1. RbCN (#59), on the lattice of KCN: HSE06 hybrid DFT mean distance to the nearest neighbour 1.743 Å, mean distance from the Rb site to its 8 nearest neighbours 3.056 Å
2. Sc2Si2Se7 (#12): DFT (PBEsol) (remark: without LO-TO splitting) highest zone-center phonon 418 cm-1
3. HfTiNi2W2 (Imm2): HSE06 hybrid DFT (remark: doubtful: the cell and its end members may not have kept one structure) energy of mixing from HfTiNi4 and HfTiW4 in the F-43m structure 202.3 meV/atom
4. Na3Hg2In3Te8 (P-4): DFT (PBEsol) hole mass (harmonic mean over directions) 0.254 m_e
5. In6P3As2Sb (Pmm2): r2SCAN meta-GGA formation energy -0.33 eV/atom
6. KBiSe2 (R3m), at 3 GPa: evGW0@PBEsol calculated band gap 1.84 eV [expt.: KBiSe2 (R-3m) at ambient pressure: band gap 1.09 eV (powder, diffuse reflectance)]
7. ordered PbSe0.8Te0.2 (#71): PET-OMat-S (machine-learned potential) bulk modulus 43 GPa
8. Zn9Al2Ga (#2): r2SCAN meta-GGA volume 15.0 Å³/atom
9. Pd2NiIn4 (#166): DFT (PBEsol) bulk modulus 94 GPa
10. Zn2As2O7 (#12), at 15 GPa: PET-OMat-S (machine-learned potential) (remark: without LO-TO splitting) highest zone-center phonon 1017 cm-1
11. MgHfF6 (R-3): revPBE0+SOC (remark: without LO-TO splitting) highest zone-center phonon 650 cm-1
12. NaLi2AcP2 (#164): PBEsol+SOC volume 19.7 Å³/atom
13. ilmenite-type NaNbO3 (R-3): PET-OMat-S (machine-learned potential) mean lattice thermal conductivity at 300 K 3.832 W/(m K), lattice thermal conductivity across the c axis at 300 K 4.751 W/(m K), lattice thermal conductivity along the c axis at 300 K 1.995 W/(m K), mean lattice thermal conductivity at 300 K with a single isotope of each element 3.833 W/(m K)
14. BaMg2P2O8 (#148): r2SCAN meta-GGA density 3.974 g/cm³, mean distance to the nearest neighbour 1.721 Å, lattice constant a 4.849 Å, lattice constant c 23.14 Å, mean distance from the P site to its 4 nearest neighbours 1.547 Å
15. CdGa2Se2 (#166): r2SCAN meta-GGA hole mass (harmonic mean over directions) 0.540 m_e, shear modulus (Hill average) 9.70 GPa, Young's modulus (Hill average) 25.02 GPa, Poisson's ratio (Hill average) 0.290
16. In3NO3 (R-3m): r2SCAN+rVV10 calculated band gap 0.54 eV
17. Ba3Cd2Sb4 (C2/m): HSE12 volume 35.4 Å³/atom [expt.: volume 34.31 Å³/atom (120 K, diffraction)]
18. Cs2TeCl4IBr (#107): mBEEF electron effective mass 0.63 m_e
19. HfV5C3N3 (#156): MACE-MPA-0 (machine-learned potential) volume 9.4 Å³/atom
20. BaZrPt (P4/nmm): BLYP volume 30.3 Å³/atom
21. HfCl2I2 (#13): GAM (remark: doubtful: it includes the strain energy of another functional's geometry) formation energy -1.28 eV/atom
22. VInF3 (#221): mTASK magnetic moment 0.00 μB/atom
23. Mn3GaN (#221): r2SCAN meta-GGA lowest optical phonon at the zone centre (negative if imaginary) 147.8 cm⁻¹
24. MgY2ScN (#123): HSE06 hybrid DFT (remark: doubtful: it includes the strain energy of another functional's geometry) formation energy -0.84 eV/atom